DFT results

Al₄Ba₃Sb₂Si₄O₂₂ (space group P3̄, no. 147) by HSE06 -> theoretical minimum vertical gap between the valence and conduction bands 5.19 eV, theoretical Eg (with SOC) 5.19 eV
BiAsO₃ (space group Pna2₁, no. 33) by HSE06 -> theoretical minimum vertical gap between the valence and conduction bands 4.06 eV, theoretical Eg (with SOC) 3.57 eV
Be₂BPN₄ (space group Pmn2₁, no. 31) by r2SCAN+rVV10 -> theoretical minimum vertical gap between the valence and conduction bands 5.75 eV
plumbous oxide (space group Pnma, no. 62) by r²SCAN -> theoretical minimum vertical gap between the valence and conduction bands 2.53 eV; vs experimental value: PbO (P4/nmm): smallest direct gap 2.84 eV (300 K, optical absorption)
Li2BaSrP2 (space group P-3m1) by HSE06 -> theoretical minimum vertical gap between the valence and conduction bands 1.85 eV, theoretical Eg (with SOC) 1.65 eV, ρ_calc 3.52 g/cc, energy above the convex hull of competing phases 0 meV atom⁻¹
NbCa₂SbO₇ (space group Ima2, no. 46) by HSE06 -> theoretical minimum vertical gap between the valence and conduction bands 2.79 eV
GaSmSrBaS₅ (space group Ima2, no. 46) by HSE06 (remark: 4f levels left out) -> theoretical minimum vertical gap between the valence and conduction bands 2.74 eV, theoretical Eg (with SOC) 2.73 eV
Cs₆SbTe₅O₁₁F₇ (space group P1̄, no. 2) by HSE06 -> theoretical minimum vertical gap between the valence and conduction bands 4.96 eV, theoretical Eg (with SOC) 4.85 eV
HgAg₂SiO₄ (space group Fmm2, no. 42) by HSE06 -> theoretical minimum vertical gap between the valence and conduction bands 1.51 eV
tetragonal BIT by HSE06 -> theoretical minimum vertical gap between the valence and conduction bands 3.60 eV, theoretical Eg (with SOC) 2.31 eV, ρ_calc 8.24 g/cc, energy above the convex hull of competing phases 63 meV atom⁻¹; vs experimental value: density 7.96 g/cm³ (tetragonal); Bi4Ti3O12 (phase not stated): band gap 2.9 eV (photocatalyst sample)
HgSrS₂ (space group R3̄m, no. 166) by HSE06 -> theoretical minimum vertical gap between the valence and conduction bands 3.78 eV, theoretical Eg (with SOC) 3.13 eV
LiCuO2 (space group P21/c) by r2SCAN+U -> theoretical minimum vertical gap between the valence and conduction bands 0.89 eV